DFT results

Calculations on RaVN2F4 (I-4m2) with HSE06 yield a maximum on-site magnetic moment of 1.93 Bohr magnetons, a magnetization of 0.00 T and a magnetic energy difference ΔE = E_other − EFM (lowest-energy other order) of -57 meV per magnetic atom. Calculations on Mn5Al8 (I4/mmm) with r2SCAN yield a maximum on-site magnetic moment of 4.19 Bohr magnetons, a magnetization of 0.34 T, an absolute value of the spin polarization at EF of 18 % and a magnetic energy difference ΔE = E_other − EFM (lowest-energy other order) of -25 meV per magnetic atom. Calculations on Mn2CrTi2N5 (R3m) with r2SCAN+rVV10 yield a maximum on-site magnetic moment of 3.46 Bohr magnetons and a magnetic energy difference ΔE = E_other − EFM (lowest-energy other order) of -384 meV per magnetic atom. With r2SCAN, we obtain for NaMn2PN4 (I-42m) a maximum on-site magnetic moment of 3.07 Bohr magnetons and a magnetization of 0.00 T. With r2SCAN+U, we obtain for LiCo3Fe2O8 (R-3m) a maximum on-site magnetic moment of 3.72 Bohr magnetons, a magnetization of 0.00 T and a magnetic energy difference ΔE = E_other − EFM (lowest-energy other order) of -47 meV per magnetic atom. With r2SCAN, we obtain for La2Ni2O5 (C2/c) a maximum on-site magnetic moment of 1.53 Bohr magnetons, a magnetization of 0.00 T and a magnetic energy difference ΔE = E_other − EFM (lowest-energy other order) of -38 meV per magnetic atom. Calculations on VO (P6_3/mmc) with r2SCAN yield a maximum on-site magnetic moment of 2.32 Bohr magnetons and a magnetization of 1.66 T. Calculations on Mn3CAs (I4/mcm) with r2SCAN yield a maximum on-site magnetic moment of 3.28 Bohr magnetons, a magnetization of 0.36 T, an absolute value of the spin polarization at EF of 14 % and a magnetic energy difference ΔE = E_other − EFM (lowest-energy other order) of -131.6 meV per magnetic atom. Calculations on FeTiF6 (R-3) with r2SCAN+rVV10 yield a maximum on-site magnetic moment of 3.54 Bohr magnetons, a magnetization of 0.47 T and a magnetic energy difference ΔE = E_other − EFM (lowest-energy other order) of 1 meV per magnetic atom. With r2SCAN, we obtain for Gd4O5F2 (R-3m) a maximum on-site magnetic moment of 6.85 Bohr magnetons, a magnetization of 0.00 T and a magnetic energy difference ΔE = E_other − EFM (lowest-energy other order) of -3 meV per magnetic atom. Calculations on LiFe6Ge6 (P6/mmm) with PBE yield a maximum on-site magnetic moment of 1.66 Bohr magnetons, a magnetization of 0.00 T, an absolute value of the spin polarization at EF of 0.0 % and a magnetic energy difference ΔE = E_other − EFM (lowest-energy other order) of -28 meV per magnetic atom. Calculations on MnFe2OsPt2 (P4/mmm) with PBE yield a maximum on-site magnetic moment of 3.53 Bohr magnetons, a magnetization of 0.00 T, an absolute value of the spin polarization at EF of 0.0 % and a magnetic energy difference ΔE = E_other − EFM (lowest-energy other order) of -182 meV per magnetic atom. Calculations on Zr2Cr3Ni (Cmcm) with r2SCAN+rVV10 yield a maximum on-site magnetic moment of 2.54 Bohr magnetons, a magnetization of 0.28 T, an absolute value of the spin polarization at EF of 15 % and a magnetic energy difference ΔE = E_other − EFM (lowest-energy other order) of -164 meV per magnetic atom. Calculations on TcCo3 (P6_3/mmc) with r2SCAN yield a maximum on-site magnetic moment of 1.49 Bohr magnetons, a magnetization of 0.00 T, an absolute value of the spin polarization at EF of 0.0 % and a magnetic energy difference ΔE = E_other − EFM (lowest-energy other order) of -48 meV per magnetic atom. Calculations on EuPO3F (P2_1/m) with r2SCAN+rVV10 (remark: the magnetic order is undecided) yield a maximum on-site magnetic moment of 6.81 Bohr magnetons, a magnetization of 1.06 T and a magnetic energy difference ΔE = E_other − EFM (lowest-energy other order) of 0.0 meV per magnetic atom. Calculations on Na6CuF8 (P-6m2) with r2SCAN yield a maximum on-site magnetic moment of 0.74 Bohr magnetons, a magnetization of 0.00 T and a magnetic energy difference ΔE = E_other − EFM (lowest-energy other order) of -1.9 meV per magnetic atom. With r2SCAN+U, we obtain for NiMn2Cl6 (P2/m) (remark: the magnetic order is undecided) a maximum on-site magnetic moment of 4.49 Bohr magnetons, a magnetization of 0.58 T and a magnetic energy difference ΔE = E_other − EFM (lowest-energy other order) of -15 meV per magnetic atom. Calculations on Ni3AsO6 (P1) with r2SCAN+U yield a maximum on-site magnetic moment of 1.68 Bohr magnetons, a magnetization of 0.00 T and a magnetic energy difference ΔE = E_other − EFM (lowest-energy other order) of -2 meV per magnetic atom. Calculations on ScCrN2 (R-3m) with r2SCAN+rVV10 yield a maximum on-site magnetic moment of 2.30 Bohr magnetons, a magnetization of 0.00 T and a magnetic energy difference ΔE = E_other − EFM (lowest-energy other order) of -144 meV per magnetic atom. Calculations on BeCo4O5 (I-4m2) with r2SCAN+U yield a maximum on-site magnetic moment of 2.43 Bohr magnetons, a magnetization of 0.00 T and a magnetic energy difference ΔE = E_other − EFM (lowest-energy other order) of -85 meV per magnetic atom. Calculations on Eu2Hf2O7 (P-4m2) with r2SCAN (remark: the magnetic order is undecided) yield a maximum on-site magnetic moment of 5.94 Bohr magnetons, a magnetization of 0.93 T and a magnetic energy difference ΔE = E_other − EFM (lowest-energy other order) of 0.0 meV per magnetic atom. With r2SCAN+U, we obtain for Mn(AsF6)F2 (C2) a maximum on-site magnetic moment of 3.13 Bohr magnetons, a magnetization of 0.00 T and a magnetic energy difference ΔE = E_other − EFM (lowest-energy other order) of -1 meV per magnetic atom. With PBE, we obtain for Gd2Zn2O2S3 (I-4m2) a maximum on-site magnetic moment of 6.77 Bohr magnetons, a magnetization of 0.00 T and a magnetic energy difference ΔE = E_other − EFM (lowest-energy other order) of -7 meV per magnetic atom. Calculations on Cs2AgCuBr6 (C2/m) with HSEsol yield a maximum on-site magnetic moment of 0.55 Bohr magnetons and a magnetization of 0.00 T. Calculations on CsCuVSe3 (Cmc2_1) with r2SCAN (remark: the magnetic order is undecided) yield a maximum on-site magnetic moment of 1.31 Bohr magnetons, a magnetization of 0.07 T and a magnetic energy difference ΔE = E_other − EFM (lowest-energy other order) of 0.1 meV per magnetic atom. Calculations on montroseite VO(OH) with r2SCAN+rVV10 (remark: the magnetic order is undecided) yield a maximum on-site magnetic moment of 1.52 Bohr magnetons, a magnetization of 0.68 T, an absolute value of the spin polarization at EF of 100 % and a magnetic energy difference ΔE = E_other − EFM (lowest-energy other order) of 4 meV per magnetic atom. With r2SCAN, we obtain for Co3FeO4(OH)4 (Cm) a maximum on-site magnetic moment of 3.76 Bohr magnetons, a magnetization of 0.50 T and a magnetic energy difference ΔE = E_other − EFM (lowest-energy other order) of 20 meV per magnetic atom. With r2SCAN, we obtain for CrSiP2N6 (C2/c) a maximum on-site magnetic moment of 2.19 Bohr magnetons, a magnetization of 0.00 T and a magnetic energy difference ΔE = E_other − EFM (lowest-energy other order) of -12 meV per magnetic atom. With r2SCAN, we obtain for LiMn2AgAs2 (P4_222) a maximum on-site magnetic moment of 4.15 Bohr magnetons, a magnetization of 0.00 T and a magnetic energy difference ΔE = E_other − EFM (lowest-energy other order) of -307 meV per magnetic atom. Calculations on NaBa2GdTe4 (I4/mmm) with r2SCAN+rVV10 yield a maximum on-site magnetic moment of 7.03 Bohr magnetons, a magnetization of 0.00 T and a magnetic energy difference ΔE = E_other − EFM (lowest-energy other order) of -5 meV per magnetic atom. With r2SCAN, we obtain for CrVO4-type FeVO4 a maximum on-site magnetic moment of 3.87 Bohr magnetons, a magnetization of 0.00 T and a magnetic energy difference ΔE = E_other − EFM (lowest-energy other order) of -46 meV per magnetic atom. When FeVO4 (P-1) is measured, the ordered moment is 4.51 μB (for Fe, the largest of three sites, along the ellipse's major axis, at 2 K, by neutron diffraction). With r2SCAN, we obtain for Th2VS5 (C2/c) a maximum on-site magnetic moment of 2.27 Bohr magnetons, a magnetization of 0.00 T and a magnetic energy difference ΔE = E_other − EFM (lowest-energy other order) of -35 meV per magnetic atom.